Computed values

| Formula | Symmetry | System | Functional | Remark | Result | lab value |
|---|---|---|---|---|---|---|
| FeNi3Al4 | P4/mmm | biaxially strained by +2.4% in the (100) plane, cell otherwise fixed | DFT (PBEsol) | - | D(E) averaged from about 0.2 eV below to about 0.2 eV above E_F 0.612 states/eV per atom; strain-induced change in total energy 15.72 meV/atom; mean in-plane normal stress in the tension-positive convention 8.453 GPa | - |
| Li2CdSnTeSe3 | Cm | - | HISS | - | average electron effective mass 0.20 m_e | - |
| SrO3 | Aea2 | - | DFT (PBEsol) | without LO-TO splitting | top zone-centre optical mode 911 cm-1 | - |
| pyrochlore Lu2Ti2O7 | - | - | HSEsol | - | calculated E_g 4.3 eV | - |
| HgZn4Te5 | R3m | under uniaxial strain of +3% in the [1-100] direction, other dimensions fixed | DFT (PBEsol) | - | strain-induced change in total energy 6.284 meV/atom; uniaxial tensile stress (negative in compression) 2.254 GPa | - |
| Ti4NbV3Si4 | I-42m | - | AM05 | doubtful: it includes the strain energy of another functional's geometry | formation enthalpy -0.7 eV/atom | - |
| VRh | Cmcm | - | DFT (PBEsol) | - | volume per atom 13 A^3/atom | VRh (P4/mmm): volume = 13.58 Å³/atom (diffraction) |
| Pd3Zn2Al | Cmmm | lattice fixed to that of Cu3Zn2Al | hybrid DFT (HSE06) | - | D(E) averaged from about 0.2 eV below to about 0.2 eV above E_F 0.288 states/eV per atom | - |
| ScBC | P63/mmc | - | hybrid DFT (HSE06) | doubtful: it includes the strain energy of another functional's geometry | formation enthalpy -0.7 eV/atom | - |
| BaLa2HfO6 | R3 | - | DFT (LDA) | doubtful: it includes the strain energy of another functional's geometry | formation enthalpy -3.6 eV/atom | - |
| BaCdOPo | P63mc | under biaxial strain of +1.5% in the (10-10) plane | DFT (r2SCAN) | - | calculated lowest direct band-gap energy E_dir 1.069 eV | - |
| Rb2HgGeSe4 | I-42m | - | r²SCAN+D3(BJ)-ATM | - | formation enthalpy -0.8 eV/atom | - |
| CaLaPtCu | Amm2 | - | SevenNet-0 (machine-learned potential) | - | lowest ω_opt(Γ) (< 0 if imaginary) 61.98 cm-1 | - |
| Rb2YH5 | I4mm | - | hybrid DFT (HSE06) | doubtful | harmonic mean of the directional hole effective masses 3.918 m_e | - |
| BaAgGe | P-6m2 | - | DFT (r2SCAN) | - | D(E) averaged from about 0.2 eV below to about 0.2 eV above E_F 0.869 states/eV per atom; average Fermi velocity 3.389 10⁵ m/s; unscreened plasma energy averaged over polarisation directions 4.030 eV; intraband plasma frequency ω_p (E ∥ ab) 4.789 eV; c-axis Drude plasma frequency 1.689 eV; orientation-averaged ρλ product 17.30 10⁻¹⁶ Ω m² | - |
| TiVN | P3m1 | - | DFT (r2SCAN) | - | volume per atom 11 A^3/atom | - |
| CaLaYZn | I4/mmm | - | DFT (r2SCAN) | - | lowest ω_opt(Γ) (< 0 if imaginary) 58.61 cm-1 | - |
| Zn2Y6Ga3Si | I4mm | - | DFT (PBEsol) | - | lowest ω_opt(Γ) (< 0 if imaginary) 73.73 cm-1 | - |
| wurtzite CdO | - | under biaxial strain of +1.5% in the (10-10) plane | r²SCAN+D4 | - | strain-induced change in total energy 1.185 meV/atom; mean in-plane normal stress in the tension-positive convention 0.818 GPa | - |
| Ti3AlC | Pm-3m | under biaxial strain of +2.4% in the (001) plane | DFT (r2SCAN) | without LO-TO splitting | top zone-centre optical mode 714 cm-1 | - |
| Cs5HF4 | C2/m | - | DFT (r2SCAN) | - | mean electronic dielectric constant ε_∞ 2.395; long-wavelength index of refraction (isotropic average) 1.548 | - |
| HfSe2I2 | C2/m | - | DFT (LDA) | - | calculated E_g 1.2 eV | - |
| GeTa3C3Sn | Amm2 | - | DFT (PBEsol) | - | Debye temperature Θ_D from the average sound velocity 229.5 K | - |
| ZnAsTe | Pmn21 | - | hybrid DFT (HSE06) | - | calculated E_g 0.0 eV | - |
| YRu2Zn2C | P4/mmm | - | DFT (PBEsol) | - | lowest ω_opt(Γ) (< 0 if imaginary) 117.9 cm-1 | - |
| MgCd2ZnO4 | Pm | - | DFT (r2SCAN) | - | average electron effective mass 0.19 m_e | - |
| CaHfGeO5 | C2/c | - | hybrid DFT (HSE06) | - | volume per atom 13 A^3/atom | - |
| Ca4PNBr2 | P2/m | - | DFT (PBEsol) | - | average electron effective mass 0.47 m_e | - |
| Ca2Ag3La | P4/mmm | - | WC | doubtful: it includes the strain energy of another functional's geometry | formation enthalpy -0.3 eV/atom | - |
| Ag4SSe | P4mm | - | hybrid DFT (HSE06) | - | calculated lowest direct band-gap energy E_dir 2.643 eV; harmonic mean of the directional hole effective masses 0.461 m_e | - |
| VPtAl2 | P4/mmm | - | HISS | - | calculated E_g 0.0 eV | - |
| CaInLiS3 | C2/m | - | PET-MAD-S 1.6 (machine-learned potential) | - | lowest ω_opt(Γ) (< 0 if imaginary) 78.60 cm-1 | - |